{"formula": "SrRuVO6", "sg": "P3", "xc": "r²SCAN shifted to the HSE06 gap", "n_∞": 2.33, "ion-clamped dielectric constant": 5.42, "n(589 nm)": 2.51, "long-wavelength refractive-index anisotropy": 0.379, "589 nm birefringence": 0.524, "threshold energy for direct absorption of 1 per micrometer [eV]": 2.64}
{"formula": "trigonal Rb2Sc4O7", "sg": "P-31m, trigonal", "xc": "r²SCAN", "formation energy from the elements [eV/atom]": -3.27}
{"formula": "Er(OH)3", "sg": "P63/m", "xc": "r²SCAN", "average atomic basin volume of erbium from Bader analysis [Å3]": 11.9, "average atomic basin volume of oxygen from Bader analysis [Å3]": 12.7, "average atomic basin volume of hydrogen from Bader analysis [Å3]": 2.7}
{"formula": "monoclinic Na4P4O12·4H2O", "xc": "r²SCAN", "V/N [Å3/atom]": 11.3, "measured": "volume 10.36 Å³/atom (30 K, diffraction)"}
{"formula": "orthorhombic MgNiO3", "sg": "Pnma, orthorhombic", "xc": "r²SCAN+U", "stiffness coefficient c44 [GPa]": 81.3, "stiffness coefficient c55 [GPa]": 149, "stiffness coefficient c66 [GPa]": 108}
{"formula": "dolomite-type CaCo(CO3)2", "xc": "HSE", "maximum magnitude of the atomic-sphere moment μ(Co) [μ_B]": 2.66}
{"formula": "SrCaAg2Br6", "sg": "R3", "xc": "r²SCAN + SOC", "valence-band spin splitting [meV]": 7, "conduction band spin-splitting energy [meV]": 0.00}
{"formula": "orthorhombic RbNa2GaP2", "sg": "Ibam, orthorhombic", "xc": "r²SCAN+rVV10", "average net Bader charge per Rb atom [e]": 0.73, "average net Bader charge per Na atom [e]": 0.82, "average net Bader charge per Ga atom [e]": 0.69, "average net Bader charge per P atom [e]": -1.53}
{"formula": "SrCaSn6", "sg": "P4/mmm", "xc": "r²SCAN", "L*": 93, "colour parameter a*": -1, "color parameter b*": 3, "chroma C*": 3}
{"formula": "Mg2TiRh4In", "sg": "P4/mmm", "xc": "r²SCAN", "formation energy from the elements [eV/atom]": -0.73}
{"formula": "rhombohedral Mo3Cr3Ga2", "sg": "R32, rhombohedral", "xc": "r²SCAN", "V/N [Å3/atom]": 13.8}
{"formula": "tetragonal Ca2ZrIr4Ga3", "sg": "P-4m2, tetragonal", "xc": "r²SCAN", "ħω_p [eV]": 3.36, "rms Fermi velocity ⟨v_F²⟩^(1/2) [×10⁵ m/s]": 3.79, "bulk resistivity × electron mean free path [×10⁻¹⁶ Ω m²]": 18.4, "lowest plasma frequency ω_p [eV]": 2.28, "largest principal plasma frequency [eV]": 3.79, "resistivity–mean free path product along the best axis [×10⁻¹⁶ Ω m²]": 15.3}
{"formula": "orthorhombic Sc4GaSiO", "sg": "Cmcm, orthorhombic", "xc": "r²SCAN", "net spin moment [Bohr magnetons per atom]": 0.13}
{"formula": "rhombohedral Na2TlAgCl6", "sg": "R3, rhombohedral", "xc": "HSE", "calculated bandgap energy [eV]": 1.99}
{"formula": "CuNiFe4O8", "sg": "C2/m", "xc": "r²SCAN+U", "spontaneous magnetization [T]": 0.24}
{"formula": "cubic VMnFeCo", "sg": "F-43m, cubic", "xc": "r²SCAN", "absorption cross section per unit volume of a small sphere in water from 400 to 700 nm [μm²/μm³]": 10, "absorption cross section per unit volume of a small sphere in water from 700 to 1350 nm [μm²/μm³]": 3.9}
{"formula": "monoclinic Sr2TaMoO6", "sg": "P2_1/c, monoclinic", "xc": "r²SCAN+U", "highest spin moment in any atom-centred sphere [μ_B]": 1.68, "mean spin-splitting energy over the uppermost 1 eV of the occupied bands [eV]": 0.009, "mean spin splitting ⟨ΔE_s⟩ of the empty bands (lowest 1 eV) [eV]": 0.017, "relative energy of the lowest-lying non-altermagnetic spin structure (lowest altermagnet taken as zero) [meV per magnetic atom]": 0.4}
{"formula": "rhombohedral KRhSeS", "sg": "R3m, rhombohedral", "xc": "r²SCAN", "potassium 3p occupation number per atom": 6.0, "occupied K 3p band centre relative to the VBM [eV]": -14.46, "rhodium 4d occupation number per atom": 7.9, "occupied Rh 4d band centre relative to the VBM [eV]": -2.20, "selenium 4p occupation number per atom": 4.6, "occupied Se 4p band centre relative to the VBM [eV]": -3.04}
{"formula": "monoclinic CsNaLiSb", "sg": "P2_1/m, monoclinic", "xc": "r²SCAN+rVV10 shifted to the HSE06 gap", "calculated optical absorption onset relative to E_g [eV]": 0.38, "threshold energy for direct absorption of 10 per micrometer [eV]": 2.20, "linear absorption coefficient (direct transitions, 589 nm) [per μm]": 7.3, "photovoltaic efficiency limit of a 0.5 μm film from direct optical transitions [%]": 24.8}
{"formula": "Pd6Au5In", "sg": "Cmmm", "xc": "r²SCAN", "average net Bader charge per Pd atom [e]": -0.02, "average net Bader charge per Au atom [e]": -0.16, "average net Bader charge per In atom [e]": 0.92}
{"formula": "Y6CTe5", "sg": "C2/m", "xc": "r²SCAN+rVV10", "electric field gradient (EFG) V_zz at carbon nuclei [×10²¹ V/m²]": 0.27, "η_Q(C)": 0.02}
{"formula": "triclinic C13H10INO4", "sg": "P-1, triclinic", "xc": "r²SCAN+rVV10", "average net Bader charge per C atom [e]": 0.38, "average net Bader charge per H atom [e]": 0.09, "average net Bader charge per O atom [e]": -1.19, "average net Bader charge per N atom [e]": -1.27, "average net Bader charge per I atom [e]": 0.19}
{"formula": "orthorhombic Sc2Ni3Ge4", "sg": "Cmce, orthorhombic", "xc": "r²SCAN", "scandium 3d occupation number per atom": 2.0, "DOS-weighted average of E − E_F over occupied Sc 3d states [eV]": -2.28, "nickel 3d occupation number per atom": 8.9, "DOS-weighted average of E − E_F over occupied Ni 3d states [eV]": -2.35, "germanium 4s occupation number per atom": 1.4, "DOS-weighted average of E − E_F over occupied Ge 4s states [eV]": -9.22}
{"formula": "monoclinic Li2CrHf2S6", "sg": "C2/m, monoclinic", "xc": "r²SCAN shifted to the HSE06 gap", "n_∞": 2.71, "ion-clamped dielectric constant": 7.33, "n(589 nm)": 2.48, "long-wavelength refractive-index anisotropy": 0.565, "589 nm birefringence": 0.340, "threshold energy for direct absorption of 1 per micrometer [eV]": 1.40}